First-principles data

HfSnPtSe₆ in P3m1, no. 156 was studied in AM05 (remark: doubtful: it includes the strain energy of another functional's geometry), where its E_form equals -0.67 eV/atom.
Within PBE+D3(BJ), Sr₃Fe₂O₅Br₂ in I4/mmm, no. 139 (uniaxially strained by +2.25% along [001]) is found to have a DOS near EF (about ±0.4 eV) of 0.337 states/eV per atom, a near-EF spin polarization of -26.49 %, a maximum local spin moment of 3.272 μ_B, a strain energy per atom of 0.579 meV per atom and a longitudinal stress in uniaxial tension (+) or compression (−) of 0.638 GPa. Experiment gives unstrained Sr3Fe2O5Br2 (I4/mmm) an ordered moment of 4.07 μB (for Fe, 2 K, neutron powder diffraction).
InAlSbAs in Pmm2, no. 25 (same cell size and shape as InGaSbAs) was studied in PET-MAD-S 1.6 (machine-learned potential), where its bulk modulus equals 55 GPa.
Within PET-MAD-S 1.6+D3(BJ) (machine-learned potential), marcasite-type RuAs₂ in Pnnm, no. 58 is found to have a cell volume per atom of 16.6 A^3/atom. Measurements on it find a volume of 16.61 Å³/atom (diffraction).